formula & symmetry & theory & finite-temperature volume V at 300 K (DFT-PBEsol, vibrations included) [Å³ per atom] & expt. \\
\hline
LaPdGe & Imm2 & PBEsol, at 300 K with vibrations & 21.43 & - \\
LaRuB$_{4}$ & Cmmm & PBEsol, at 300 K with vibrations & 10.97 & - \\
ThSi2 & P6/mmm & PBEsol, at 300 K with vibrations & 20.14 & volume 20.38 Å³/atom (diffraction) \\
DyRh2Sn & I4/mmm & PBEsol, at 300 K with vibrations & 17.71 & - \\
TbRhSi$_{3}$ & I4mm & PBEsol, at 300 K with vibrations & 16.79 & - \\
CaSn$_{3}$ & Pm$\bar{3}$m & PBEsol, at 300 K with vibrations & 26.31 & volume 26.49 Å³/atom (diffraction) \\
Ho$_{2}$TcIn & Fm$\bar{3}$m & PBEsol, at 300 K with vibrations & 21.91 & - \\
NaCdSb & F$\bar{4}$3m & PBEsol, at 300 K with vibrations & 27.83 & - \\
DyTl$_{2}$In & P4/mmm & PBEsol, at 300 K with vibrations & 25.29 & - \\
Zr$_{3}$Nb$_{6}$Ge$_{2}$C$_{7}$ & P$\bar{3}$m1 & PBEsol, at 300 K with vibrations & 12.99 & - \\
tetragonal Pd2HoGe2 & P4/nmm & PBEsol, at 300 K with vibrations & 17.99 & Pd2HoGe2 (I4/mmm): volume 17.78 Å³/atom (diffraction) \\
YRh2Si2 & I4/mmm & PBEsol, at 300 K with vibrations & 16.11 & - \\
MnP-type PdGe & Pnma & PBEsol, at 300 K with vibrations & 16.01 & volume 15.75 Å³/atom (diffraction) \\
CsAgTeBr & P4/nmm & PBEsol, at 300 K with vibrations & 35.85 & - \\
MgPd$_{6}$PbB & F$\bar{4}$3m & PBEsol, at 300 K with vibrations & 15.13 & - \\
YbCdSn & P$\bar{6}$2m & PBEsol, at 300 K with vibrations & 25.18 & - \\
SrNdBi$_{6}$ & Fm$\bar{3}$m & PBEsol, at 300 K with vibrations & 30.88 & - \\
Na$_{3}$TbTl$_{4}$ & I$\bar{4}$m2 & PBEsol, at 300 K with vibrations & 26.38 & - \\
Li$_{2}$TiWO$_{6}$ & R3 & PBEsol, at 300 K with vibrations & 10.14 & - \\
WReO$_{6}$ & Fm$\bar{3}$m & PBEsol, at 300 K with vibrations & 13.48 & - \\
TaAs & I4$_{1}$md & PBEsol, at 300 K with vibrations & 17.13 & - \\
Tl$_{2}$PbSb & P4/nmm & PBEsol, at 300 K with vibrations & 29.91 & - \\
LaRuSi$_{2}$ & P2$_{1}$/m & PBEsol, at 300 K with vibrations & 18.83 & - \\
rock-salt LaO & - & PBEsol, at 300 K with vibrations & 16.71 & - \\
LaNi$_{2}$P$_{2}$ & I4/mmm & PBEsol, at 300 K with vibrations & 15.15 & volume 15.47 Å³/atom (diffraction) \\
Zr$_{8}$MoTc & P4/m & PBEsol, at 300 K with vibrations & 20.51 & - \\
DyNbN$_{2}$ & P6$_{3}$/mmc & PBEsol, at 300 K with vibrations & 11.99 & - \\
tetragonal Ru2NdSi2 & I4/mmm & PBEsol, at 300 K with vibrations & 17.04 & volume 17.12 Å³/atom (diffraction) \\
LaPt & Fm$\bar{3}$m & PBEsol, at 300 K with vibrations & 26.20 & - \\
LiCu$_{3}$Zn$_{2}$ & P$\bar{3}$m1 & PBEsol, at 300 K with vibrations & 12.32 & - \\
Zr3Si2 & P4/mbm & PBEsol, at 300 K with vibrations & 18.35 & - \\
MgS$_{2}$ & Pa$\bar{3}$ & PBEsol, at 300 K with vibrations & 18.86 & - \\